First-principles data

r²SCAN+rVV10 run on β-ZrNBr finished: mean atomic volume = 19 Å³ per atom; vs experiment: ZrNBr (Pmmn): volume = 21.37 Å³/atom (diffraction)
r²SCAN run on MnPSe4 (I-4) finished: formation energy per atom = -0.3 eV atom⁻¹
DD-RSH-CAM with spin-orbit coupling run on K2TlCl3 (Cmmm) finished: calculated E_gap = 5.8 eV
r²SCAN run on Ti₃Fe₂H₂ (I4/mmm) finished: ρ_calc = 5.92 g cm⁻³, formation energy with respect to competing phases = 39 meV atom⁻¹, cohesive energy = 4.33 eV atom⁻¹, DOS at EF = 0.14 per eV per atom
r²SCAN+U run on Fe₃Ti₅O₁₂ (P1) finished: formation energy per atom = -2.7 eV atom⁻¹
r²SCAN+rVV10 run on HoLuS₃ (Cmcm) finished: mean atomic volume = 22 Å³ per atom
r²SCAN run on ZrTi (P6/mmm) finished: ρ_calc = 5.62 g cm⁻³, formation energy with respect to competing phases = 47 meV atom⁻¹, cohesive energy = 5.14 eV atom⁻¹, DOS at EF = 0.79 per eV per atom
GGA-PBE run on MoS₂ (C2/m) finished: mean atomic volume = 22 Å³ per atom; vs experiment: MoS2 (R3m): volume = 17.68 Å³/atom (diffraction)
GGA-PBE run on LiMn5Ge2 (R3m) finished: ρ_calc = 7.28 g cm⁻³, formation energy with respect to competing phases = 55 meV atom⁻¹, cohesive energy = 3.65 eV atom⁻¹, DOS at EF = 0.71 per eV per atom
r²SCAN run on Pd₄Pt₃Cu₄ (Immm) finished: calculated E_gap = 0.0 eV
r²SCAN+rVV10 run on HgAuSI (Pccm) finished: ρ_calc = 7.05 g cm⁻³, cohesive energy = 2.42 eV atom⁻¹
r²SCAN run on LiAlS2 (Pna21) finished: electronic contribution to the dielectric constant from r2SCAN = 4.01
r²SCAN run on K₃Cd₂IrO₆ (C2/m) finished: formation energy per atom = -1.3 eV atom⁻¹
r²SCAN+rVV10 run on cubic perovskite CsCdF₃ finished: ρ_calc = 5.70 g cm⁻³, formation energy with respect to competing phases = -18 meV atom⁻¹, cohesive energy = 3.73 eV atom⁻¹; vs experiment: density = 5.639 g/cm³ (perovskite (cubic), 298 K, X-ray)
PBEsol+DMFT at 600 K, paramagnetic run on orthorhombic CuGeO3 (Pmma) finished: largest DMFT instantaneous on-site magnetic moment (z component) = 0.94 μ_B, maximum single-axis long-lived local moment of the paramagnetic phase from DMFT = 0.9 μ_B
r²SCAN0 run on RaBa₂Cl₆ (I4/mmm) finished: magnetic moment per atom = 0.0 μB per atom
r²SCAN run on CsAu₂As (Pnma) finished: ρ_calc = 7.61 g cm⁻³, formation energy with respect to competing phases = -12 meV atom⁻¹, cohesive energy = 3.06 eV atom⁻¹
vdW-DF-cx run on Ag₂CuNbSe₄ (I222) finished: mean atomic volume = 23 Å³ per atom
HSE06 run on PdAu₂I₂Cl₂ (P1̄) finished: calculated Eg (direct) = 2.13 eV
GGA-PBE run on TlVI₃ (P6₃/mmc) finished: magnetic moment per atom = 0.0 μB per atom
r²SCAN run on Cs2NaCoI6 (Fm-3m) finished: ρ_calc = 4.68 g cm⁻³, formation energy with respect to competing phases = 112 meV atom⁻¹, cohesive energy = 2.50 eV atom⁻¹
r²SCAN run on NiTh2N3 (Immm) (remark: the magnetic order is undecided) finished: magnetic moment per atom = 0.0 μB per atom
r²SCAN+U+rVV10 run on Mg₃NiO₄ (P4/mmm) finished: magnetic moment per atom = 0.0 μB per atom
r²SCAN+U run on Ni₉O₈F₂ (C2/m) finished: ρ_calc = 6.19 g cm⁻³